Computed values

C<sub>2</sub>H<sub>6</sub>Hg<sub>2</sub>O<sub>6</sub>S<sub>2</sub> (C2/c), at 6 GPa; rVV10; mean electron mass: 0.69 m_e
MgAgCl3 (R-3); B3LYP; calculated band gap: 4.82 eV
ScInC<sub>3</sub>N<sub>6</sub> (Cm); PET-OMat-S (machine-learned potential); volume: 12.0 Å³/atom
C<sub>2</sub>H<sub>10</sub>N<sub>2</sub>OS<sub>3</sub>W (P2<sub>1</sub>/c); OFR2; calculated smallest direct gap: 2.694 eV
SrNiPdSi (P-6m2); PET-OMat-S (machine-learned potential) (remark: without LO-TO splitting); top optical phonon: 312 cm-1
ScMnGe (P4/nmm); DFT-HSE06; volume: 18.3 Å³/atom
Cs<sub>2</sub>NbVS<sub>4</sub> (P-6m2); WC (remark: doubtful: it includes the strain energy of another functional's geometry); energy of formation: -1.07 eV/atom
Ag<sub>3</sub>POSe<sub>3</sub> (Cm); SevenNet-0 (machine-learned potential); lowest optical phonon at the zone centre (negative if imaginary): 12.19 cm⁻¹
TiIr<sub>5</sub> (F-43m); DFT-PBEsol; density of states within about 0.2 eV of the Fermi level: 1.466 states/eV per atom
Al3Cu4 (I4/mmm), +0.5% uniaxial strain along [001]; DFT-PBEsol; volume: 12.8 Å³/atom
Mn<sub>2</sub>CoPt (P4/mmm); DFT (LDA); net moment: 2.14 μB/atom
Mn5Pt4Au (P4/mmm); DFT-PBEsol (remark: not the ground state); lowest optical phonon at the zone centre (negative if imaginary): 45.28 cm⁻¹
NiCo<sub>3</sub>Ag<sub>3</sub>Cu (P-4m2); DFT (LDA) (remark: doubtful: it includes the strain energy of another functional's geometry); energy of formation: 0.35 eV/atom
NiZn<sub>3</sub> (I4/mmm); DFT-r2SCAN; density of states within about 0.2 eV of the Fermi level: 0.268 states/eV per atom; mean Fermi velocity: 8.365 10⁵ m/s
Pt<sub>3</sub>Ni<sub>5</sub>Ge<sub>3</sub>Si<sub>5</sub> (Cm); DFT-r2SCAN; volume: 13.7 Å³/atom
SiO<sub>2</sub> (P6<sub>2</sub>22); optB88-vdW; volume: 13.8 Å³/atom; vs experiment: volume = 13.23 Å³/atom (diffraction)
Sc2FeGaC (P4/mmm); DFT-r2SCAN; energy of formation: -0.49 eV/atom
Mg<sub>4</sub>Se<sub>2</sub>STe (I-42m); DFT-PBEsol; energy of formation: -1.15 eV/atom
UCo<sub>2</sub>Ni<sub>2</sub>Pb (Imm2); MACE-MPA-0 (machine-learned potential) (remark: without LO-TO splitting); top optical phonon: 245 cm-1
Mn<sub>2</sub>Co<sub>4</sub>AlGe (R-3m); DFT-PBEsol; volume: 11.2 Å³/atom
AlBN<sub>2</sub> (R3m), using the GaBN<sub>2</sub> cell parameters; GW (G0W0@HSE06); calculated band gap: 5.07 eV
In<sub>2</sub>Sn<sub>7</sub> (P-31m); rSCAN; density of states within about 0.2 eV of the Fermi level: 0.422 states/eV per atom
CuAgGa<sub>2</sub>S<sub>3</sub>Te (Cm); DFT-HSE06; density: 4.999 g/cm³; mean distance to the nearest neighbour: 2.381 Å; lattice constant b: 7.923 Å; lattice constant c: 6.957 Å; β of the conventional cell: 122.5 °
AgCuIn<sub>2</sub>S<sub>4</sub> (C2); DFT-HSE06; calculated band gap: 1.30 eV
cubic ScN, +0.75% (110) biaxial strain; DFT-r2SCAN; energy relative to the unstrained cell: 1.974 meV/atom; mean in-plane stress, positive in tension: 3.657 GPa
Ca2AlBiO6 (I4/m); DFT-HSE06; density: 5.832 g/cm³; mean distance to the nearest neighbour: 2.031 Å; lattice constant a: 5.437 Å; lattice constant c: 7.939 Å; mean distance from the Ca site to its 8 nearest neighbours: 2.582 Å
zinc-blende CdS (F-43m); DFT-PBEsol; density: 4.835 g/cm³; mean distance to the nearest neighbour: 2.526 Å; lattice constant a: 5.833 Å; shortest distance from Cd to another atom: 2.526 Å; vs experiment: density = 4.82 g/cm³ (cubic), a = 5.83 Å (cF8)
TaIrCo4 (F-43m); MACE-MPA-0 (machine-learned potential); lowest optical phonon at the zone centre (negative if imaginary): 74.33 cm⁻¹
AsS2 (C2/m), +2% uniaxial strain along [010]; HSE06+D3; lattice constant a: 12.31 Å; lattice constant b: 3.747 Å; lattice constant c: 6.786 Å; density: 3.243 g/cm³; mean distance to the nearest neighbour: 2.159 Å; shortest distance from S to its first shell of neighbours: 2.050 Å
A15 Zr<sub>3</sub>Au (Pm-3n); PET-OMat-S (machine-learned potential); volume: 21.2 Å³/atom; vs experiment: volume = 20.64 Å³/atom (diffraction)
La<sub>6</sub>In<sub>2</sub>AlGe (F222); DFT-HSE06; volume: 30.6 Å³/atom
Te<sub>3</sub>Se<sub>4</sub> (C2/m), at 4.5 GPa; rev-vdW-DF2 (remark: doubtful: it relaxed to a cell whose proportions differ from the given one's by over 8%); volume: 25.3 Å³/atom